Simulation summary

We ran HSE06 hybrid DFT on HfZrV6Ge4 [Amm2] and found that its volume is 15.2 Å³/atom.
When Mg2AlTaO6 [R3] is calculated with r2SCAN meta-GGA, the volume is 10.0 Å³/atom.
We ran GFN1-xTB (tight binding) on NbS [P63/mmc] (wurtzite-type initial configuration) and found that its volume is 21.0 Å³/atom. As measured, NbS (P-6m2) has a volume of 15.55 Å³/atom (diffraction).
When Cd3Y4Fe2 [P2/m] is calculated with HSE06 hybrid DFT (remark: doubtful: it relaxed to a cell whose proportions differ from the given one's by over 8%), the volume is 24.2 Å³/atom.
We ran r2SCAN meta-GGA on ZnAg3 [Pm-3m] and found that its volume is 16.6 Å³/atom.
When SbGaCl6 [C2] is calculated with PET-MAD-S 1.6+D3(BJ) (machine-learned potential), the volume is 26.2 Å³/atom. When SbGaCl6 (P21/c) is measured, the volume is 29.48 Å³/atom (diffraction).
When ScAuPb5 [P4/mmm] is calculated with N12, the volume is 27.9 Å³/atom.
We ran DFT (PBEsol) on La4Ir3Cu [Pmm2] and found that its volume is 23.3 Å³/atom.
When Sb4Ta2O11 [P-1] is calculated with DFT (PBEsol), the volume is 14.3 Å³/atom.
We ran DFT (PBEsol) on B2 LuZn and found that its volume is 20.3 Å³/atom. In the lab, it shows a volume of 21.27 Å³/atom (diffraction).
When NiCu3Ru5 [Imm2] (ε_biax = -0.5% in the (001) plane) is calculated with DFT (PBEsol), the volume is 12.4 Å³/atom.
When Zr8V3CrIr4 [Pm-3m] is calculated with DFT (PBEsol), the volume is 17.2 Å³/atom.
When Re3Se2Te4 [P3m1] is calculated with r²SCAN+D3(BJ), the volume is 25.0 Å³/atom.
We ran DFT-LDA on FeCo6Ge [P-6m2] and found that its volume is 10.3 Å³/atom.
When PdRu6 [R-3m] is calculated with HSE06 hybrid DFT, the volume is 13.5 Å³/atom.
We ran MACE-MPA-0 (machine-learned potential) on CuAs3O8 [C2/m] and found that its volume is 13.8 Å³/atom.
We ran DFT (PBEsol) on CrMoP8 [C2] and found that its volume is 15.2 Å³/atom.
We ran r²SCAN+rVV10 on ZrMo3Se2Te6 [P3m1] and found that its volume is 25.7 Å³/atom.
When SrZn4Ge3 [P4/mmm] is calculated with DFT (PBEsol), the volume is 18.9 Å³/atom.
When TiZr3S4Se4 [P3m1] (+0.5% uniaxial deformation along [1-100]) is calculated with HSE06+D3, the volume is 23.7 Å³/atom.
We ran rVV10 on TiCl2 [Fmm2] (ε_biax = +0.5% in the (010) plane) and found that its volume is 19.9 Å³/atom.
When PbZn5Te6 [P3m1] is calculated with SevenNet-l3i5 (machine-learned potential), the volume is 31.9 Å³/atom.
When Li2CdSiS2Se2 [Pc] is calculated with SevenNet-l3i5 (machine-learned potential), the volume is 22.9 Å³/atom.
We ran DFT (PBEsol) on Pd2AuBi4 [R-3m] (at 3 GPa) and found that its volume is 23.7 Å³/atom.